DFT results

With MACE-MPA-0 (machine-learned potential), we obtain for Ta2Te5 (I4/mmm) (remark: without LO-TO splitting) a highest Γ-point phonon frequency of 214 1/cm.
Calculations on ordered Sn0.25Ge0.25Si0.5O2 (Pm) with rigid-ion Morse (force field) (remark: without LO-TO splitting) yield a highest Γ-point phonon frequency of 969 1/cm.
Calculations on FeCoMn2 (F-43m) with PET-OMat-S (machine-learned potential) (remark: without LO-TO splitting) yield a highest Γ-point phonon frequency of 253 1/cm.
With GGA-PBEsol, we obtain for Ni2In-type Rb2S (remark: without LO-TO splitting) a highest Γ-point phonon frequency of 173 1/cm.
Calculations on Cu2SnPd (P-6m2) with PET-OMat-S (machine-learned potential) (remark: without LO-TO splitting) yield a highest Γ-point phonon frequency of 261 1/cm.
With PET-OMat-S (machine-learned potential), we obtain for ScMn6Sn3Si3 (P-6m2) (remark: without LO-TO splitting) a highest Γ-point phonon frequency of 337 1/cm.
Calculations on InGa2As3 (P3m1) (+1.6% biaxial strain in the (10-10) plane, other dimensions held) with GFN1-xTB (tight binding) (remark: without LO-TO splitting) yield a highest Γ-point phonon frequency of 231 1/cm.
With DFT-LDA, we obtain for Cs2PbCdBr6 (Pmm2) (remark: without LO-TO splitting) a highest Γ-point phonon frequency of 187 1/cm.
With PET-MAD-S 1.6 (machine-learned potential), we obtain for ZrVSi2 (Pmc21) (remark: without LO-TO splitting) a highest Γ-point phonon frequency of 468 1/cm.
Calculations on TiO2 (P42/nmc) with PBEsol+SOC (remark: without LO-TO splitting) yield a highest Γ-point phonon frequency of 668 1/cm. When TiO2 (rutile, P42/mnm) is measured, the highest zone-centre phonon is 826 cm⁻¹ (single crystal, B2g mode).
With DFT-LDA, we obtain for YGaN2 (P-4m2) (remark: without LO-TO splitting) a highest Γ-point phonon frequency of 614 1/cm.
With PET-MAD-S 1.6 (machine-learned potential), we obtain for IrWO5 (Amm2) (remark: without LO-TO splitting) a highest Γ-point phonon frequency of 913 1/cm.
With GGA-PBE, we obtain for B2NAs (P-4m2) (on the lattice of B2NP) (remark: without LO-TO splitting) a highest Γ-point phonon frequency of 899 1/cm.
Calculations on CuGaO2 (P63/mmc) (on the lattice of CuInO2) with PET-MAD-S 1.6 (machine-learned potential) (remark: without LO-TO splitting) yield a highest Γ-point phonon frequency of 601 1/cm. In experiments on unstrained CuGaO2 (rhombohedral delafossite, R-3m), the highest zone-centre phonon is 729 cm⁻¹ (Raman spectroscopy).
Calculations on WMo3 (P2/m) with EAM (force field) (remark: without LO-TO splitting) yield a highest Γ-point phonon frequency of 279 1/cm.
Calculations on CoSO4 (Cmcm) (at 4.5 GPa) with GGA-PBE (remark: without LO-TO splitting) yield a highest Γ-point phonon frequency of 1159 1/cm.